| formula | space group | case | theory | remark | result | experiment |
|---|---|---|---|---|---|---|
| EuTl4Te3 | I4/mcm | - | PBE+U | - | lattice constant a 9.035 Å; c lattice constant 13.51 Å | - |
| ZrTiSi4 | F222 | - | optB88-vdW | - | D(E) averaged from about 0.2 eV below to about 0.2 eV above EF 0.354 states/eV per atom | - |
| ordered AlP0.5As0.5 | R3m, #160 | (0001)-plane biaxial strain: +2%, cell clamped out of plane | HSE06@PBE | - | calculated E_gap 2.15 eV | - |
| ceria (CeO2) | Fm-3m | +2% biaxial strain in the (111) plane | r2SCAN0 | - | calculated E_gap 4.53 eV | unstrained CeO2 (Fm-3m): band gap = 3.2 eV (bulk) |
| tetragonal tantalum metal | P42/mnm, #136 | uniaxial strain ε = -3% along [001] | DFT (PBEsol) | - | average transverse strain 1.077 % | - |
| intermetallic TiCo | Pm-3m, #221 | (001)-plane biaxial strain: +1.5%, cell clamped out of plane | DFT (r2SCAN) | - | lowest zone-center optical phonon frequency (negative if imaginary) 231.8 cm-1 | - |
| tetragonal potassium hexachlorostannate(IV) | - | uniaxial strain ε = +3% along [001] | DFT (r2SCAN) | - | energy difference ΔE with respect to the unstrained lattice 0.957 meV atom⁻¹; σ_uniaxial (tensile > 0) 0.465 GPa | - |
| intermetallic Fe2PtNi9 | Cmmm, #65 | uniaxial strain ε = -1.6% along [100] | DFT (PBEsol) | - | lattice constant a 4.924 Å; b-axis lattice constant 15.00 Å; c lattice constant 3.541 Å; density 10.60 g/cc; avg. NN distance rNN 2.431 Å; minimum distance from Pt to its nearest neighbors 2.462 Å | - |
| Zn3S2Se | P3m1, #156 | - | optB88-vdW | - | calculated lowest direct band-gap energy E_dir 1.378 eV | - |
| Pb2ZnSTe2 | P3m1, #156 | - | RPBE | - | mean atomic volume 38.7 Å^3/atom | - |
| ordered MoS0.25Se1.75 | Cm, #8 | - | PET-MAD-S 1.6+D3(BJ) (machine-learned potential) | - | mean atomic volume 20.4 Å^3/atom | - |
| barium iron tantalate (Ba2FeTaO6) | P4/mmm, #123 | - | DFT (PBEsol) | not the ground state | D(E) averaged from about 0.2 eV below to about 0.2 eV above EF 0.244 states/eV per atom; spin polarisation near the Fermi level -50.06 %; largest atomic spin magnetic moment 3.298 Bohr magnetons | - |
| tellurium-I | - | - | DFT (PBE) | without LO-TO splitting | highest optical phonon frequency at Γ 138 cm-1 | highest zone-centre phonon = 141 cm⁻¹ (Raman at room temperature) |
| Cu3Au-type MnZn3 | - | spin-unpolarized | RPBE | doubtful: it includes the strain energy of another functional's geometry | energy referenced to the solution from a ferromagnetic initial guess 669.3 meV per Mn atom | - |
| zinc mercury sulfide Zn5HgS6 | P3m1, #156 | - | DFT (LDA) | - | mean atomic volume 19.6 Å^3/atom | - |
| intermetallic PdAu | R-3m, #166 | (10-10)-plane biaxial strain: +3.6%, cell clamped out of plane | DFT (PBEsol) | doubtful | D(E) averaged from about 0.2 eV below to about 0.2 eV above EF 0.677 states/eV per atom | - |